At the GGA-PBEsol level, CePdAl3 (I4mm) shows a unit-cell parameter a of 4.250 Å and a c-axis lattice parameter of 10.62 Å. When it is measured, a = 4.343, c = 10.578 Å (tetragonal BaNiSn3-type, diffraction). According to r²SCAN, rhombohedral V3RuNi3Si5 (R3m, No. 160) has a unit-cell parameter a of 3.823 Å and a c-axis lattice parameter of 39.61 Å. According to r²SCAN, sulfur substituting for phosphorus in orthorhombic ordered In0.75Al0.25P0.5Sb0.5 (Amm2, No. 38) (dopant: S, 12.5%) has a unit-cell parameter a of 4.381 Å, a b lattice parameter of 8.668 Å, a c-axis lattice parameter of 12.20 Å, a doped-site bond distance d_avg, averaged over the 4 nearest neighbours of 2.647 Å and a per-atom volume change ΔV/V0 of 0.781 %. According to HSE, aluminum substituting for gallium in 3R-CuGaO2 (dopant: Al, 14.3%) has a unit-cell parameter a of 2.966 Å, a c-axis lattice parameter of 17.14 Å, a doped-site bond distance d_avg, averaged over the 6 nearest neighbours of 1.926 Å and a per-atom volume change ΔV/V0 of -1.374 %. At the r²SCAN level, tetragonal Pd6CuSn2 (P4_2/mnm, No. 136) shows a unit-cell parameter a of 8.190 Å and a c-axis lattice parameter of 4.184 Å. According to GGA-PBEsol, Fe substituting for Al (9-fold site) in CoAgAl3 (P3m1) (1 in 27) has a unit-cell parameter a of 4.132 Å, a c-axis lattice parameter of 5.098 Å, a doped-site bond distance d_avg, averaged over the 9 nearest neighbours of 2.583 Å and a per-atom volume change ΔV/V0 of -0.278 %. At the GGA-PBEsol level, nickel substituting for silicon (next to 3 Fe) in monoclinic Zr3FeSi3 (C2/m, No. 12) (substituted fraction x = 1/18) shows a unit-cell parameter a of 9.856 Å, a b lattice parameter of 3.821 Å, a c-axis lattice parameter of 12.82 Å and a per-atom volume change ΔV/V0 of -0.188 %. According to r²SCAN, gallium substituting for aluminum (site 1 of 2) in orthorhombic Co2NiCuAl4 (Amm2, No. 38) (substituted fraction x = 1/16) has a unit-cell parameter a of 4.082 Å, a b lattice parameter of 5.624 Å, a c-axis lattice parameter of 8.213 Å, a doped-site bond distance d_avg, averaged over the 14 nearest neighbours of 2.654 Å and a per-atom volume change ΔV/V0 of 0.096 %. At the r²SCAN level, trigonal HfZrCN (P3m1, No. 156) shows a unit-cell parameter a of 3.214 Å, a c-axis lattice parameter of 11.01 Å, a volumetric mass density of 9.965 g/cm3, an average distance from each atom to its closest neighbor of 2.283 Å and a closest atom–atom distance of 2.261 Å. According to r²SCAN, trigonal AuCu3Sn4 (P-3m1, No. 164) has a unit-cell parameter a of 4.194 Å and a c-axis lattice parameter of 20.61 Å. At the r²SCAN level, nitrogen substituting for carbon (site 2 of 4) in orthorhombic Ta2TiC3 (Pmmm, No. 47) (dopant: N, 16.7%) shows a unit-cell parameter a of 3.120 Å, a b lattice parameter of 4.400 Å, a c-axis lattice parameter of 9.378 Å, a doped-site bond distance d_avg, averaged over the 6 nearest neighbours of 2.233 Å and a per-atom volume change ΔV/V0 of -0.737 %. At the GGA-PBEsol level, Tb2Co2I (P63/mmc) shows a unit-cell parameter a of 3.879 Å and a c-axis lattice parameter of 16.61 Å. At the r²SCAN level, manganese substituting for silicon (site 2 of 5) in 15R-SiC (substituted fraction x = 1/20) shows a unit-cell parameter a of 3.086 Å, a c-axis lattice parameter of 37.85 Å, a doped-site bond distance d_avg, averaged over the 4 nearest neighbours of 1.964 Å and a per-atom volume change ΔV/V0 of 0.709 %. According to GGA-PBEsol, cubic BaPt4In (F-43m, No. 216) has a unit-cell parameter a of 7.724 Å. According to rVV10, indium substituting for niobium in 2H-NbS2 (substituted fraction x = 1/8) has a unit-cell parameter a of 3.411 Å, a c-axis lattice parameter of 12.03 Å, a doped-site bond distance d_avg, averaged over the 6 nearest neighbours of 2.641 Å and a per-atom volume change ΔV/V0 of 2.433 %. At the r²SCAN level, manganese substituting for palladium in cubic PdSe2 (substituted fraction x = 1/8) shows a unit-cell parameter a of 6.176 Å, a doped-site bond distance d_avg, averaged over the 6 nearest neighbours of 2.415 Å and a per-atom volume change ΔV/V0 of -2.914 %. According to GGA-PBEsol, iron substituting for tungsten in cubic WCrMn4 (F-43m, No. 216) (substituted fraction x = 1/4) has a unit-cell parameter a of 6.470 Å, a doped-site bond distance d_avg, averaged over the 16 nearest neighbours of 2.669 Å and a per-atom volume change ΔV/V0 of -1.612 %. According to HSE, zinc substituting for copper in tetragonal spinel GeCu2O4 (substituted fraction x = 1/8) (remark: not the ground state) has a unit-cell parameter a of 5.599 Å, a c-axis lattice parameter of 9.574 Å, a doped-site bond distance d_avg, averaged over the 4 nearest neighbours of 2.003 Å and a per-atom volume change ΔV/V0 of -1.858 %. According to GGA-PBEsol, tetragonal CuSO4 (P-42c, No. 112) has a unit-cell parameter a of 4.695 Å, a c-axis lattice parameter of 7.171 Å, a volumetric mass density of 3.354 g/cm3, an average distance from each atom to its closest neighbor of 1.570 Å and a closest atom–atom distance of 1.492 Å. Measurements on CuSO4 (chalcocyanite, Pnma) find a density of 3.89 g/cm³ (calculated from the cell, X-ray cell). At the r²SCAN level, oxygen substituting for nitrogen (site 1 of 2) in hexagonal Zr4AlN3 (P6_3/mmc, No. 194) (substituted fraction x = 1/18) shows a unit-cell parameter a of 3.241 Å, a c-axis lattice parameter of 25.03 Å, a doped-site bond distance d_avg, averaged over the 6 nearest neighbours of 2.385 Å and a per-atom volume change ΔV/V0 of 0.108 %. According to r²SCAN, strontium substituting for rubidium in tetragonal RbCaF3 (P4/mbm, No. 127) (substituted fraction x = 1/6) has a unit-cell parameter a of 6.253 Å, a c-axis lattice parameter of 4.476 Å, a doped-site bond distance d_avg, averaged over the 12 nearest neighbours of 2.938 Å and a per-atom volume change ΔV/V0 of -0.081 %. According to r²SCAN, orthorhombic Nb6Mo5Co (Immm, No. 71) has a unit-cell parameter a of 4.512 Å, a b lattice parameter of 6.379 Å, a c-axis lattice parameter of 13.58 Å, a volumetric mass density of 9.315 g/cm3, an average distance from each atom to its closest neighbor of 2.750 Å and a closest atom–atom distance of 2.728 Å. According to r²SCAN, YNi4Cd (F-43m) has a unit-cell parameter a of 6.974 Å, a volumetric mass density of 8.540 g/cm3, an average distance from each atom to its closest neighbor of 2.593 Å and an average distance from Y to its 16 nearest neighbors of 2.925 Å. Experiment gives it a = 7.031 Å (single crystal, 295 K, powder XRD with Si standard). According to r²SCAN, strontium substituting for potassium in orthorhombic ordered KTa0.5Nb0.5O3 (Imm2, No. 44) (substituted fraction x = 1/8) has a unit-cell parameter a of 5.653 Å, a b lattice parameter of 7.995 Å, a c-axis lattice parameter of 5.653 Å, a doped-site bond distance d_avg, averaged over the 12 nearest neighbours of 2.778 Å and a per-atom volume change ΔV/V0 of -0.546 %.